Calculated properties

Task: estimate the r2SCAN meta-GGA result for Li2ZrGeN2O2 (Pmm2).
Answer: mean electronic relative permittivity 5.841 and long-wavelength refractive index (mean over directions) 2.417

Task: estimate the r2SCAN meta-GGA result for the titanium tantalum vanadium nitride TiTa3V2N6 (R32).
Answer: density of states within about 0.4 eV of the Fermi level 0.336 states/eV per atom

Task: estimate the GGA-PBEsol result for intermetallic Fe4Pd3Pt (C222).
Answer: bulk modulus 203 GPa

Q: What does WC give for the lanthanum yttrium oxide La2YO3 (P-3m1) (+2.4% biaxial strain in the (0001) plane)?
A: The density of states within about 0.2 eV of the Fermi level is 0.447 states/eV per atom.

Q: What does DFT-LDA give for Ge3C (Imm2)?
A: The density of states within about 0.4 eV of the Fermi level is 0.119 states/eV per atom.

Q: What does HSE06 hybrid DFT give for ZrNbCSi (P-3m1)?
A: The volume is 14.8 Å³ per atom.

Q: What does HSEsol+SOC give for K2Li2STe (P4mm)?
A: The calculated band gap is 3.11 eV.

Q: What does GGA-PBEsol give for BaRhCoAs2 (I-4m2)?
A: The formation energy is -0.73 eV per atom.

Task: estimate the DFT-LDA result for intermetallic RhCdIn (Imma).
Answer: formation energy -0.28 eV per atom

Task: estimate the r²SCAN+D3(BJ) result for HfSSe (P3m1) (at 8 GPa) (remark: without LO-TO splitting).
Answer: highest zone-center phonon 360 cm⁻¹

Task: estimate the HSE06 hybrid DFT result for PbHgSeTe (Cm).
Answer: volume 33.2 Å³ per atom

Task: estimate the r2SCAN meta-GGA result for intermetallic V2Ag3Zn (P4/mmm) (remark: not the ground state; doubtful).
Answer: density 8.893 g/cm³, mean distance to the nearest neighbour 2.727 Å, lattice constant a 2.727 Å, lattice constant c 12.33 Å and mean distance from the Ag site to its 12 nearest neighbours 2.787 Å

Q: What does GW (G0W0 from PBEsol) give for CuPt-ordered In0.5Al0.5P (at 1.5 GPa)?
A: The calculated band gap is 1.94 eV.
In the lab, In0.5Al0.5P (zincblende random alloy, F-43m) shows a smallest direct gap of 2.6 eV (film, low-temperature optical absorption).

Task: estimate the r²SCAN-L result for B2 RhAl (Pm-3m) (-2% biaxial strain in the (110) plane).
Answer: calculated band gap 0.00 eV

Q: What does GGA-PBEsol give for the cesium rubidium lithium iodide CsRbLi2I4 (Imm2) (-2% biaxial strain in the (100) plane)?
A: The volume is 38.7 Å³ per atom.

Task: estimate the r2SCAN meta-GGA result for ZrO2 (P42/nmc) (+2% uniaxial strain along [100]).
Answer: lowest optical phonon at the zone centre (negative if imaginary) 18.59 cm⁻¹

Task: estimate the BLYP result for R-Nb2O5.
Answer: volume 14.8 Å³ per atom
Experiment gives Nb2O5 (C2/m) a volume of 14.64 Å³/atom (diffraction).

Task: estimate the HSE06 hybrid DFT result for GaAl2BN4 (I-42m) (at 3 GPa).
Answer: calculated smallest direct gap 4.379 eV

Task: estimate the DFT-LDA result for YSbOS2 (P4/nmm).
Answer: lowest optical phonon at the zone centre (negative if imaginary) -104.3 cm⁻¹

Task: estimate the GGA-PBEsol result for intermetallic PtAu5 (C2/m).
Answer: density of states within about 0.2 eV of the Fermi level 0.358 states/eV per atom

Q: What does r2SCAN meta-GGA give for the indium sulfide InS (Pnnm) (-0.5% biaxial strain in the (001) plane)?
A: The volume is 24.6 Å³ per atom.
In experiments on unstrained InS (Pnnm), the volume is 23.29 Å³/atom (diffraction).

Task: estimate the r2SCAN meta-GGA result for the ruthenium aluminum germanide Ru4Al3Ge (P4/mmm).
Answer: volume 13.3 Å³ per atom

Task: estimate the r2SCAN meta-GGA result for HfZrGe2O8 (I-4m2) (+0.8% biaxial strain in the (100) plane).
Answer: lattice constant c 6.317 Å, density 6.355 g/cm³, mean distance to the nearest neighbour 1.809 Å, shortest distance from Ge to its first shell of neighbours 1.747 Å, longest distance from Ge to its first shell of neighbours 1.750 Å and strain normal to the (100) plane -0.478 %

Task: estimate the r2SCAN meta-GGA result for MoPt2 (Fd-3m).
Answer: density 16.86 g/cm³, mean distance to the nearest neighbour 2.716 Å, lattice constant a 7.263 Å and mean distance from the Pt site to its 6 nearest neighbours 2.568 Å

Q: What does PET-OMat-S (machine-learned potential) give for the barium magnesium phosphide BaMg2P2 (I4/mmm)?
A: The volume is 24.3 Å³ per atom.

Task: estimate the DD-RSH-CAM result for the rubidium lead cadmium selenide Rb2PbCd2Se4 (C2/m) (+3% uniaxial strain along [010]).
Answer: calculated band gap 2.40 eV

Task: estimate the r2SCAN meta-GGA result for intermetallic Ta2Sn (P63/mmc) (remark: without LO-TO splitting).
Answer: highest zone-center phonon 220 cm⁻¹

Task: estimate the PET-MAD-S 1.6 (machine-learned potential) result for Rb2InBiBr4Cl2 (P1).
Answer: volume 37.9 Å³ per atom

Q: What does GGA-PBEsol give for BiSbGeO5 (Cm)?
A: The volume is 14.3 Å³ per atom.

Task: estimate the DFT-LDA result for Sr2IrRuFe2Ge4 (C222).
Answer: density of states within about 0.2 eV of the Fermi level 0.851 states/eV per atom, spin polarisation near the Fermi level -48.18 % and largest spin moment on one atom 0.907 μB

Task: estimate the mBEEF result for A15 Mo3Al (Pm-3n).
Answer: volume 14.9 Å³ per atom

Task: estimate the PET-OMAD-S (machine-learned potential) result for MgSiO3 (R3c).
Answer: bulk modulus 231 GPa
As measured, MgSiO3 (akimotoite) has a bulk modulus of 212 GPa (adiabatic).